formula & symmetry & case & theory & remark & result & measured \\
\hline
orthorhombic S3 Sr1 & Aea2, orthorhombic & +1.2% biaxial strain in the (001) plane & HSE06 & - & a 7.070 Å; lattice constant b 8.174 Å; unit-cell parameter c 7.124 Å; density 2.966 g/cc; mean NN distance 2.300 Å; shortest center-to-vertex distance in the Sr coordination polyhedron 3.028 Å & - \\
rhombohedral ordered Ga0.8Al0.2P & R3m, rhombohedral & +2.4% biaxial strain in the (0001) plane & HSE06 & - & theoretical minimum direct energy gap 2.107 eV & - \\
NiCu4Al2 & R-3m & - & SevenNet-0 (machine-learned potential) & - & isotropic shear modulus μ (Hill approximation) 40.20 GPa; E_Hill 107.9 GPa; c11 164.1 GPa; c12 86.60 GPa; c13 75.09 GPa; c33 232.4 GPa & - \\
orthorhombic Al1 Co1 & Pnma, orthorhombic & - & PBEsol+DMFT & - & long-time d-shell moment in the paramagnet (maximum over sites) 0.250 μB; largest equal-time local magnetic moment of any d shell 1.374 μB; m*/m_band 1.517 & - \\
Co10NiPtAl4 & Imm2 & - & r²SCAN & doubtful: the cells may be in different spin or electronic states, so their differences needn't come from the stated change & magnetic moment per atom 0.94 μ_B/atom & - \\
orthorhombic Fe1 Hf2 Ir3 & Cmmm, orthorhombic & +1.5% uniaxial strain along [001] & PBEsol & - & longest Ir–neighbour distance in the first coordination sphere 2.938 Å; mean ε_trans -0.698 % & - \\
Ni7Ge2Si2 & P3m1 & - & MACE-MPA-0 (machine-learned potential) & - & K0 163 GPa & - \\
Pb3ZnS2Te2 & P3m1 & - & WC & doubtful: it includes the strain energy of another functional's geometry & formation energy per atom -0.29 eV per atom & - \\
Ge4S3Te & C2/m & - & TM & doubtful: the gap is so narrow that the bands may be crossed or inverted & theoretical bandgap energy 0.14 eV & - \\
Sc5Hf3N8 & R-3m & - & HSE06 & - & density of states N(E) averaged over approximately EF ± 0.4 eV 0.171 states/eV per atom & - \\
orthorhombic C1 Si4 Sn5 & Imm2, orthorhombic & - & r²SCAN & - & atomic volume 24.2 Å³/atom & - \\
CrCo2PtN & P4/mmm & - & PBEsol & doubtful & orbital moment m_orb of the most strongly magnetic element 0.124 μB & - \\
orthorhombic C2H6Br5SeTa & Cmc21, orthorhombic & - & rVV10 & - & hole conductivity effective mass (directional harmonic mean) 2.067 m₀ & - \\
beta-Zn2V2O7 & - & - & PBEsol & doubtful: it relaxed to a cell whose proportions differ from the given one's by over 8% & hole conductivity effective mass (directional harmonic mean) 2.442 m₀ & - \\
orthorhombic Cu1 Ta1 & Cmcm, orthorhombic & - & OFR2 & - & atomic volume 14.6 Å³/atom & - \\
monoclinic B1 Ga1 In1 N4 Sc1 & Pm, monoclinic & - & HSE06 & - & theoretical minimum direct energy gap 2.489 eV & - \\
orthorhombic Ga3 In1 P1 Sb3 & Amm2, orthorhombic & -1.5% biaxial strain in the (100) plane & r²SCAN & - & theoretical bandgap energy 0.27 eV & - \\
orthorhombic Hf1 S8 V1 Zr2 & C222, orthorhombic & - & MACE-MPA-0 (machine-learned potential) & without LO-TO splitting & ω_max(Γ) 382 cm^-1 & - \\
orthorhombic ordered InAs0.4Sb0.6 & Imm2, orthorhombic & - & rMS-RPBEl & - & atomic volume 33.0 Å³/atom & - \\
YLu2TaO7 & Cmcm & +2.25% biaxial strain in the (001) plane & SevenNet-0 (machine-learned potential) & - & energy relative to the unstrained structure 11.18 meV/atom; mean in-plane stress σ∥ (positive = tensile) 6.033 GPa & - \\
C6H3I3 & P212121 & at 6 GPa & r2SCAN+D3(BJ) & - & atomic volume 14.4 Å³/atom & C6H3I3 (P212121) at ambient pressure: volume = 18.62 Å³/atom (161 K, diffraction) \\
tetragonal Co1 Rh1 Ti4 & P4/mmm, tetragonal & - & r2SCAN+SOC & - & density of states N(E) averaged over approximately EF ± 0.2 eV 0.625 states/eV per atom & - \\
trigonal Ca1 O6 Te1 Zr1 & P312, trigonal & - & BEEF-vdW & - & atomic volume 14.3 Å³/atom & - \\
monoclinic C6H3Cl3 & C2/c, monoclinic & at 2 GPa & r2SCAN+rVV10 & - & atomic volume 12.6 Å³/atom & - \\
ZrB12 & Fm-3m & - & HSE06 & - & formation energy per atom -0.22 eV per atom & - \\
tetragonal As1 Ba4 Br1 Te2 & I4/mmm, tetragonal & - & r²SCAN & - & hole conductivity effective mass (directional harmonic mean) 0.552 m₀; isotropic shear modulus μ (Hill approximation) 16.87 GPa; E_Hill 42.41 GPa; c11 72.89 GPa; c12 10.08 GPa & - \\
monoclinic Mo3 S4 Se2 & Cm, monoclinic & - & GFN1-xTB (tight binding) & doubtful: it relaxed to a cell whose proportions differ from the given one's by over 8% & theoretical minimum direct energy gap 1.347 eV & - \\
hexagonal Mo1 N3 Zr4 & P63/mmc, hexagonal & - & HSE06 & - & theoretical bandgap energy 0.00 eV & - \\
SnAsO4F & C2/m & - & HSE06 & - & density 4.537 g/cc; mean NN distance 1.779 Å; a 8.550 Å; lattice constant b 6.589 Å; unit-cell parameter c 8.273 Å; angle between the a and c axes of the conventional cell 119.7 degrees & - \\
rhombohedral Hg4 S5 Sn1 & R-3m, rhombohedral & - & PBEsol & - & formation energy per atom -0.17 eV per atom & - \\
orthorhombic Al4 Ni1 Ti1 & F222, orthorhombic & - & r²SCAN & - & density 4.014 g/cc; mean NN distance 2.635 Å; a 4.864 Å; lattice constant b 8.121 Å; unit-cell parameter c 8.986 Å; mean distance between the Al site and its first-shell neighbors 2.802 Å & - \\
tetragonal Lu2 Mn2 O3 Se2 & I4/mmm, tetragonal & - & r²SCAN & not the ground state & magnetic moment per atom 1.11 μ_B/atom & - \\